First-principles data

TiWCrC<sub>3</sub> [P3m1, no. 156] was studied in HSE06, where its V/N equals 9.8 Å3/atom.
SrNiSn<sub>2</sub>Si [I4mm, no. 107] was studied in HSE06, where its calculated electronic band gap equals 0.00 eV.
Sc2InAlN4 [R-3m] (-0.75% biaxial strain in the (0001) plane) was studied in PBEsol, where its lowest optical phonon frequency at Γ (imaginary shown as negative) equals 120.0 1/cm, its lattice thermal conductivity (κ<sub>xx</sub> + κ<sub>yy</sub> + κ<sub>zz</sub>)/3 at 300 K equals 10.65 W/mK, its basal-plane (⊥ c) lattice thermal conductivity at T = 300 K equals 12.61 W/mK, its c-axis component of the lattice thermal conductivity tensor at 300 K equals 6.740 W/mK and its orientation-averaged phonon thermal conductivity at 300 K for isotopically pure material equals 10.66 W/mK.
Within AM05+SOC, BaVF<sub>6</sub> [R-3m, no. 166] is found to have a total magnetic moment per atom of 0.12 μB/atom.
Within PET-OMat-S (machine-learned potential), LuScAsTe [R3m, no. 160] is found to have an elastic stiffness coefficient c<sub>44</sub> of 51.07 GPa, a ν<sub>VRH</sub> of 0.256, a longitudinal sound velocity v<sub>l</sub> (polycrystalline) of 4.181 km s⁻¹, a speed of sound (shear waves, polycrystal) of 2.395 km s⁻¹ and a θ<sub>D</sub> from elastic constants of 273.6 K.
SnPt<sub>3</sub>Te<sub>8</sub> [C2/m, no. 12] was studied in rVV10 (remark: without LO-TO splitting), where its highest-frequency Γ mode without LO–TO splitting equals 154 1/cm.
Within PET-OMAD-S (machine-learned potential), Pt2B [Pnnm] (remark: without LO-TO splitting) is found to have a highest-frequency Γ mode without LO–TO splitting of 597 1/cm.
Within BEEF-vdW, CaLaPd [Cmcm] is found to have a formation energy from the elements of -0.54 eV per atom.
Within PBEsol, SrCa<sub>2</sub>Sb<sub>2</sub> [P-3m1, no. 164] is found to have a V/N of 35.0 Å3/atom.
Within r²SCAN, MgPt<sub>2</sub>Ga [P4/mmm, no. 123] is found to have a near-Fermi-level density of states (DOS, window half-width ≈ 0.2 eV) of 0.203 states/eV per atom, an avg. Fermi velocity v<sub>F</sub> of 11.56 10⁵ m/s, a G<sub>H</sub> of 69.76 GPa, an aggregate Young's modulus Y (VRH) of 184.2 GPa, an elastic stiffness coefficient c<sub>11</sub> of 247.4 GPa and an elastic stiffness coefficient c<sub>12</sub> of 138.2 GPa.
Zr2NbC [P-6m2] was studied in HSE06, where its near-Fermi-level density of states (DOS, window half-width ≈ 0.2 eV) equals 0.780 states/eV per atom.
Within PBEsol, Sn<sub>2</sub>HfSiO<sub>8</sub> [Cmm2, no. 35] is found to have a lowest optical phonon frequency at Γ (imaginary shown as negative) of 93.50 1/cm, a ⟨ε<sub>∞</sub>⟩ of 4.500, a lattice thermal conductivity (κ<sub>xx</sub> + κ<sub>yy</sub> + κ<sub>zz</sub>)/3 at 300 K of 17.76 W/mK, an orientation-averaged phonon thermal conductivity at 300 K for isotopically pure material of 18.10 W/mK and a directionally averaged long-wavelength refractive index of 2.121.
Within r²SCAN, LuInB<sub>2</sub>O<sub>6</sub> [R-3, no. 148] is found to have a formation energy from the elements of -2.83 eV per atom.
Sr<sub>2</sub>PtZn<sub>3</sub> [R-3m, no. 166] was studied in PBEsol, where its lowest optical phonon frequency at Γ (imaginary shown as negative) equals 68.87 1/cm.
SrGa<sub>3</sub>Al<sub>4</sub> [P4/mmm, no. 123] was studied in HSE06, where its formation energy from the elements equals -0.22 eV per atom.
PN<sub>2</sub>Br<sub>5</sub> [P1, no. 1] was studied in HSE06+D3(BJ), where its V/N equals 30.5 Å3/atom.
Within PBEsol, CsRbLa<sub>2</sub>O<sub>4</sub> [P-6m2, no. 187] (+1.5% biaxial strain in the (0001) plane) (remark: without LO-TO splitting) is found to have a highest-frequency Γ mode without LO–TO splitting of 412 1/cm.
Mn<sub>2</sub>Al<sub>2</sub>Ge [P-3m1, no. 164] was studied in HSE06, where its near-Fermi-level density of states (DOS, window half-width ≈ 0.2 eV) equals 0.360 states/eV per atom, its spin polarization ratio near the Fermi energy equals -17.23 % and its maximum spin magnetic moment on a single atom equals 3.946 Bohr magnetons.
Al<sub>5</sub>P<sub>2</sub>Sb<sub>3</sub> [Imm2, no. 44] was studied in PBEsol, where its reciprocal of the direction-averaged inverse hole effective mass equals 0.317 m₀, its G<sub>H</sub> equals 34.41 GPa, its aggregate Young's modulus Y (VRH) equals 87.60 GPa, its ν<sub>VRH</sub> equals 0.273 and its hardness (Vickers, empirical estimate) equals 5.195 GPa.
In experiments on GeO2 (P3121), the volume is 13.53 Å³/atom (diffraction). Within r²SCAN, alpha-quartz germanium dioxide [P3<sub>1</sub>21, no. 152] is found to have a V/N of 13.6 Å3/atom.
MgZnSe<sub>2</sub> [P-4m2, no. 115] (+0.75% biaxial strain in the (001) plane) was studied in PET-OMat-S (machine-learned potential), where its elastic strain energy equals 0.526 meV/atom and its avg. in-plane stress (+ = tension) equals 0.442 GPa.
Within WC, La<sub>2</sub>Zn<sub>2</sub>GeSn [P-6m2, no. 187] is found to have a near-Fermi-level density of states (DOS, window half-width ≈ 0.2 eV) of 0.766 states/eV per atom.
Within r²SCAN, Sr<sub>2</sub>MnZnO<sub>2</sub>Te<sub>2</sub> [Cm, no. 8] is found to have a V/N of 23.8 Å3/atom.
CdRhNiTl [F-43m, no. 216] was studied in PBEsol (remark: without LO-TO splitting), where its highest-frequency Γ mode without LO–TO splitting equals 179 1/cm.
TiVSi [P4/nmm, no. 129] was studied in PET-OMat-S (machine-learned potential), where its lowest optical phonon frequency at Γ (imaginary shown as negative) equals 159.5 1/cm.
Within r²SCAN, Hg<sub>3</sub>Zn<sub>4</sub>S<sub>7</sub> [I-4m2, no. 119] is found to have an electron effective mass of 0.13 m₀.
Within PET-OMat-S (machine-learned potential), MgHfN<sub>2</sub> [I4<sub>1</sub>/amd, no. 141] (remark: without LO-TO splitting) is found to have a highest-frequency Γ mode without LO–TO splitting of 551 1/cm.
Experimentally, CdTe (cubic ZnS type, F-43m) at ambient pressure has a bulk modulus of 42 GPa (mean cation polyhedral modulus, equals crystal's by symmetry). Within PBEsol, zinc-blende cadmium telluride [F-43m, no. 216] (at 1 GPa) is found to have a bulk modulus of 46 GPa.
Within AM05, Rh8CoNi [P2/m] is found to have a total magnetic moment per atom of 0.28 μB/atom.
Within r²SCAN, ScLiSTe [R-3m, no. 166] is found to have a reciprocal of the direction-averaged inverse hole effective mass of 1.033 m₀.
Ti<sub>3</sub>VIn<sub>2</sub> [P4/mmm, no. 123] (at 10 GPa) was studied in HISS+SOC, where its calculated electronic band gap equals 0.00 eV.
Within r2SCAN-L, NiCu<sub>2</sub>In<sub>4</sub> [R-3m, no. 166] (+3% biaxial strain in the (0001) plane) (remark: doubtful) is found to have an elastic strain energy of 8.216 meV/atom.